DFT results

When a 2D form of NbSnS2Se2 (using the VSnS2Se2 cell parameters) is calculated with WC, the theoretical band gap is 0.00 eV.
We ran HSE06@PBE on MgZn2O3 (Imm2) (-1.2% uniaxial strain along [001]) and found that its theoretical band gap is 3.29 eV. Experiment gives MgZn2O3 (alloy, P63mc) a band gap of 3.99 eV (film, optical transmission).
We ran optB86b-vdW on face-centered cubic gold and found that its density of states within about 0.2 eV of the Fermi energy is 0.287 states/eV per atom, its average Fermi velocity is 13.38 10⁵ m/s, its Hill shear modulus is 21.84 GPa, its Hill-averaged Young's modulus is 62.66 GPa, its C11 is 175.4 GPa and its C12 is 151.4 GPa. As measured, it has a shear modulus of 27 GPa (approximate value), a Young's modulus of 79 GPa (annealed), a C11 of 186 GPa (single crystal, 298 K, adiabatic) and a C12 of 157 GPa (fcc).
We ran PET-OMat-S (machine-learned potential) on cubic indium phosphide (F-43m) ((001) in-plane biaxial strain of +1%) and found that its atomic volume is 26.7 Å^3/atom. In the lab, unstrained InP (F-43m) shows a volume of 25.27 Å³/atom (diffraction).
When Li2NbBiO6 (R3) (-1% biaxial strain in the (0001) plane) is calculated with SevenNet-0 (machine-learned potential), the atomic volume is 12.2 Å^3/atom.
We ran PBE on PbAl2HfO6 (R32) and found that its density is 8.293 g/cm^3, its average nearest-neighbor distance is 1.988 Å, its unit-cell parameter a is 5.336 Å, its unit-cell parameter c is 13.05 Å and its Hf-site bond length averaged over the 3 nearest neighbours is 2.052 Å.
We ran PET-OMat-S (machine-learned potential) on Nb4CrN5 (R-3m) and found that its formation energy is -0.81 eV/atom.
We ran PET-OMat-S (machine-learned potential) on CdMgC2S6 (R-3) (remark: without LO-TO splitting) and found that its highest optical phonon frequency at Γ is 877 cm⁻¹.
We ran SevenNet-l3i5 (machine-learned potential) on CoFePtNi (Pmmm) (remark: without LO-TO splitting) and found that its highest optical phonon frequency at Γ is 256 cm⁻¹.
When Ta2W2CN (P2/m) is calculated with MACE-MPA-0 (machine-learned potential) (remark: without LO-TO splitting), the highest optical phonon frequency at Γ is 498 cm⁻¹.
When Th2Ge (I4/mcm) is calculated with PET-MAD-S 1.6 (machine-learned potential) (remark: without LO-TO splitting), the highest optical phonon frequency at Γ is 170 cm⁻¹.
We ran r2SCAN on Pb2SnTiO6 (Pmm2) and found that its theoretical minimum vertical band gap is 2.733 eV.
We ran LDA on PtPdSe4 (P2/m) (using the PtPdTe4 cell parameters) and found that its density of states within about 0.2 eV of the Fermi energy is 0.366 states/eV per atom.
When Mo3Ru6Co (P3m1) (-0.75% biaxial strain in the (0001) plane) is calculated with PBEsol, the density of states within about 0.2 eV of the Fermi energy is 0.981 states/eV per atom, the spin polarisation of the electronic states near the Fermi level is 0.55 %, the largest local spin magnetic moment μ_spin is 1.295 μB, the strain energy is 2.952 meV atom⁻¹ and the average in-plane normal stress (+ tensile, − compressive) is -4.582 GPa.
We ran PBEsol on Hf3Mo2WC3N3 (P31m) (+2% biaxial strain parallel to (0001), zero out-of-plane strain) and found that its average nearest-neighbor distance is 2.221 Å, its min. W–1NN distance is 2.175 Å and its longest W bond length in the first coordination shell is 2.204 Å.
We ran optB88-vdW on MoAs2 (Pa-3) (remark: doubtful: it includes the strain energy of another functional's geometry) and found that its ΔE relative to C2/m is 552.5 meV atom⁻¹.
We ran PBEsol on HfZr4VN6 (Pm) and found that its density is 8.355 g/cm^3, its average nearest-neighbor distance is 2.208 Å, its unit-cell parameter a is 5.485 Å, its unit-cell parameter b is 3.175 Å, its unit-cell parameter c is 7.743 Å and its conventional-cell β is 90.11 deg.
When anti-K2NiF4-type Sr4Sb2O is calculated with SCAN, the atomic volume is 30.6 Å^3/atom.
When a 2D form of potassium iodide is calculated with LDA, the electron affinity χ is 1.87 eV.
When TaNbO5 (Pmc2_1) (uniaxial [010] strain of +1.5%) is calculated with PBE, the electron effective mass is 0.76 m_0.
When a 2D form of W2Se3Te is calculated with HSE06 (remark: doubtful), the IP is 5.56 eV.
When rutile-type magnesium fluoride is calculated with PBEsol, the directionally averaged hole effective mass (harmonic mean) is 2.930 m_0.
When NbTaV2O8 (Pm) (+1% biaxial strain in the (001) plane) is calculated with revPBE, the density of states within about 0.4 eV of the Fermi energy is 0.380 states/eV per atom, the spin polarisation of the electronic states near the Fermi level is 78.64 % and the largest local spin magnetic moment μ_spin is 1.810 μB.
When calcium bromide chloride (P2/m) ((001) in-plane biaxial strain of -2.4%) is calculated with rSCAN, the electron effective mass is 0.69 m_0.